We ran r2SCAN+rVV10 on PbSe (P6<sub>3</sub>mc) and found that its bulk modulus is 34.9 GPa. Measurements on PbSe (Fm-3m) find a bulk modulus of 54.1 GPa (298 K). When ZrFe<sub>2</sub>P<sub>2</sub> (I4/mmm) is calculated with DFT (r2SCAN), the bulk modulus is 202 GPa. We ran DFT (r2SCAN) on W<sub>6</sub>MoCr (Cmmm) and found that its bulk modulus is 300 GPa. When MgNb<sub>4</sub>S<sub>8</sub> (P6<sub>3</sub>/mmc) is calculated with DFT (r2SCAN), the bulk modulus is 59.3 GPa. When ZnSbF<sub>5</sub> (C2/c) is calculated with DFT (r2SCAN), the bulk modulus is 36.4 GPa. We ran r2SCAN+rVV10 on C10H8AgN2O10V4 (No. 2) and found that its bulk modulus is 25.0 GPa. When Au<sub>2</sub>S (Pn-3m) is calculated with DFT (r2SCAN), the bulk modulus is 78.2 GPa. Experimentally, it has a bulk modulus of 18.6 GPa (cubic cuprite-type, powder, 300 K, diamond-anvil cell synchrotron XRD). We ran DFT (r2SCAN) on aragonite-type PbCO<sub>3</sub> and found that its bulk modulus is 61.2 GPa. When PbCO3 (Pnma) is measured, the bulk modulus is 63 GPa (powder, high-pressure X-ray diffraction). We ran DFT (r2SCAN) on ordered SrHf<sub>0.25</sub>Zr<sub>0.75</sub>O<sub>3</sub> (P-1) and found that its bulk modulus is 162 GPa. We ran r2SCAN+rVV10 on BaRuSi (Cmcm) and found that its bulk modulus is 15.4 GPa. When Ba<sub>3</sub>Sr<sub>3</sub>Ag<sub>2</sub>In (P-62m) is calculated with DFT (r2SCAN), the bulk modulus is 18.7 GPa. We ran DFT (r2SCAN) on FeIr<sub>2</sub>Al<sub>3</sub> (P4/mmm) and found that its bulk modulus is 233 GPa. When Nd<sub>3</sub>Sb<sub>5</sub>O<sub>12</sub> (I-43m) is calculated with DFT (r2SCAN), the bulk modulus is 63.9 GPa. We ran r2SCAN+rVV10 on Y6PtTe3Se2 (C2/m) and found that its bulk modulus is 67.6 GPa. We ran DFT (r2SCAN) on Ru<sub>4</sub>CuGa<sub>5</sub> (P4/mmm) and found that its bulk modulus is 197 GPa. When ScNi<sub>2</sub>B<sub>4</sub> (Immm) is calculated with DFT (r2SCAN), the bulk modulus is 219 GPa.